Simulation summary

According to r2SCAN meta-GGA, rhombohedral CY<sub>2</sub> (R-3m) ((0001) in-plane biaxial strain of +4.5%, no out-of-plane cell relaxation) has a DOS within ~0.2 eV of E<sub>F</sub> of 0.822 states/eV per atom, an average Fermi velocity of 1.913 10⁵ m/s, a Drude ħω_p (rms average over x, y and z) of 1.714 eV, an intraband plasma frequency ω<sub>p</sub> (E ∥ ab) of 1.987 eV, an intraband plasma frequency ω<sub>p</sub> (E ∥ c) of 0.956 eV and a ρ × λ (directional average) of 29.53 10⁻¹⁶ Ω m². According to GFN1-xTB (tight binding), hexagonal diamond Si ([1-100]–[11-20] shear strain: +2.25%) has a ΔE vs. the undeformed cell of 1.697 meV/atom and a τ of 1.099 GPa. At the r2SCAN meta-GGA level, L11 CuPt (R-3m) shows an intrinsic resistivity at 300 K of 3.3 micro-ohm cm. According to DFT-LDA, rhombohedral Ni<sub>3</sub>S<sub>2</sub> (R32) has a formation energy from the elements of -0.57 eV/atom. Experiment gives it a formation enthalpy of -47.5 kcal/mol, or -0.412 eV/atom (298 K, H2-H2S equilibrium). According to WC, α-Zr has a DOS within ~0.2 eV of E<sub>F</sub> of 1.012 states/eV per atom and an average Fermi velocity of 3.394 10⁵ m/s. At the GFN1-xTB (tight binding) level, rock salt PbSe (Fm-3m) (ε_[001] = -2%, uniaxial) shows a ΔE vs. the undeformed cell of 9.919 meV/atom and a uniaxial stress (tension positive) of -6.349 GPa. At the vdW-DF-C09 level, trigonal Al<sub>2</sub>CaSi<sub>2</sub> (P-3m1) shows a calculated VBM–CBM gap of 0.00 eV. When it is measured, the band gap is 0 eV (Al2CaSi2 type, a metal, no gap). According to DFT (PBE), MoNb2N3 (P-6m2) has an atomic volume of 10.7 Å^3/atom. At the DFT (PBE) level, D022 Al<sub>3</sub>V (I4/mmm) ((001) in-plane biaxial strain of +2%) (remark: doubtful) shows a DOS within ~0.2 eV of E<sub>F</sub> of 0.218 states/eV per atom. At the DFT (PBEsol) level, KTiS2 (P-3m1) shows a DOS within ~0.2 eV of E<sub>F</sub> of 0.656 states/eV per atom, an average Fermi velocity of 2.875 10⁵ m/s, a polycrystalline shear modulus in the Voigt-Reuss-Hill approximation of 37.71 GPa, a VRH-averaged elastic modulus E of 94.08 GPa, a second-order elastic constant C<sub>11</sub> of 107.7 GPa and a second-order elastic constant C<sub>12</sub> of 33.63 GPa. According to DFT (PBEsol), calcite-type BGaO<sub>3</sub> (R-3c) has a ρ of 4.952 g/cm³, a mean nearest-neighbour (NN) spacing of 1.505 Å, a length of lattice vector a of 4.590 Å, a lattice constant c of 14.17 Å and an average distance from the Ga site to its 6 nearest neighbors of 1.996 Å. Experimentally, it has a = 4.566, c = 14.176 Å (100 K, diffraction). According to DFT-LDA, rock-salt BaS (Fm-3m) has a birefringence Δn (n<sub>e</sub> − n<sub>o</sub>) of 0.000.